compound  space group  case  method  remark  result  observed
TaNbC₂  P6̄m2  -  LAK  -  electronic DOS in a window of about ±0.2 eV centered on the Fermi energy 0.413 states/eV per atom; average Fermi velocity 6.409 10⁵ m/s  -
Pb2HfZrO6  P4/mmm  on the lattice of Pb2TiZrO6  PBE  -  mean NN distance 2.205 Å; mean bond length between the Hf site and its 6 nearest neighbours 2.040 Å  -
MoCoSi  F4̄3m  -  PBEsol  doubtful  spin polarisation near the Fermi level 35.28 %  -
magnesium antimonide  Pn3̄m  -  r2SCAN  -  average volume per atom 29.0 A^3/atom  Mg3Sb2 (P-3m1): volume 26.18 Å³/atom (diffraction)
SnSiO₄  Pc  -  TPSS  -  lowest zone-center optical phonon frequency (negative if imaginary) 49.44 1/cm  -
LiCaGa2  F-43m  -  PET-MAD-S 1.6 (machine-learned potential)  -  C11 64.84 GPa; C12 39.49 GPa; C44 -5.74 GPa  -
Ni₃Al₇  Im3̄m  -  EAM (force field)  -  GH 10.62 GPa; E_VRH 30.69 GPa; C11 111.2 GPa; C12 84.03 GPa; C44 8.99 GPa  -
Fe₂CoPt  Pmmm  constrained to the Fe₂CoNi lattice  PBE  -  electronic DOS in a window of about ±0.2 eV centered on the Fermi energy 1.407 states/eV per atom; average Fermi velocity 2.433 10⁵ m/s; spin polarisation near the Fermi level 41.02 %; maximum site-projected spin moment 2.034 μB  -
CsCl-type ruthenium monosilicide  Pm3̄m  -  r2SCAN  doubtful  electronic DOS in a window of about ±0.2 eV centered on the Fermi energy 0.105 states/eV per atom  -
Zn₂TeSe  P4̄m2  -  RPBE  -  average volume per atom 28.5 A^3/atom  -
LaBO3  Pnma  -  r2SCAN  -  calculated bandgap energy 5.26 eV  -
ScTaFe₃Pt₃  P4̄m2  -  PBE  -  electronic DOS in a window of about ±0.2 eV centered on the Fermi energy 0.595 states/eV per atom; spin polarisation near the Fermi level -85.33 %; maximum site-projected spin moment 2.270 μB  -
bcc barium  -  -  PBEsol  -  C44 11.37 GPa; Voigt-Reuss-Hill Poisson ratio ν_VRH 0.220  C44 9.5 GPa (300 K, inelastic neutron scattering), Poisson's ratio 0.28 (bcc)
Cd3BN3  P4/mmm  -  PBEsol  -  electronic DOS in a window of about ±0.2 eV centered on the Fermi energy 0.082 states/eV per atom  -
In₄GaP₂Sb₃  R3m  uniaxially strained by +2.4% along [0001]  PET-OMat-S (machine-learned potential)  -  E_strained − E_unstrained 4.049 meV atom⁻¹; uniaxial stress (tension positive) 1.763 GPa  -
NiSi3P4  I-42m  -  PBE  -  calculated bandgap energy 0.33 eV  -
NbMoSn₂S₈  Pmm2  (010)-plane biaxial strain: +2.25%, cell clamped out of plane  PBE+D3(BJ)  -  electronic DOS in a window of about ±0.4 eV centered on the Fermi energy 0.437 states/eV per atom; E_strained − E_unstrained 9.113 meV atom⁻¹; mean biaxial stress (tension positive) 3.168 GPa  -
VO₄  C2/c  -  r2SCAN+D3(BJ)  -  crystal density 3.346 g/cc; mean NN distance 1.547 Å; lattice parameter along the a axis 10.88 Å; unit-cell parameter b 8.192 Å; unit-cell parameter c 5.577 Å; conventional-cell β 113.3 degrees  -
monoclinic Nb₆C₅  C2/m  uniaxially strained by +1.2% along [100]  PBE  -  longest center-to-vertex distance in the C coordination polyhedron 2.290 Å; strain averaged over the two transverse directions -0.270 %  -
Au3NiSn4  P-3m1  -  revPBE  -  average volume per atom 22.7 A^3/atom  -
MnSn  P2₁3  -  PBEsol  -  average volume per atom 16.4 A^3/atom  -
RuTe2  Pa-3  +2% biaxial strain in the (001) plane  PBE  without LO-TO splitting  maximum zone-center phonon frequency (no LO-TO splitting) 215 1/cm  unstrained RuTe2 (Pa-3): highest zone-centre phonon 247 cm⁻¹ (single crystal, 80 K, far-infrared reflectance peak)
TaSnS₄  -  2D sheet  PBEsol  -  formation energy per atom -0.72 eV atom⁻¹  -
Ba3HfSn2O9  P4/mmm  -2% biaxial strain in the (001) plane  PBE  -  average volume per atom 14.2 A^3/atom  -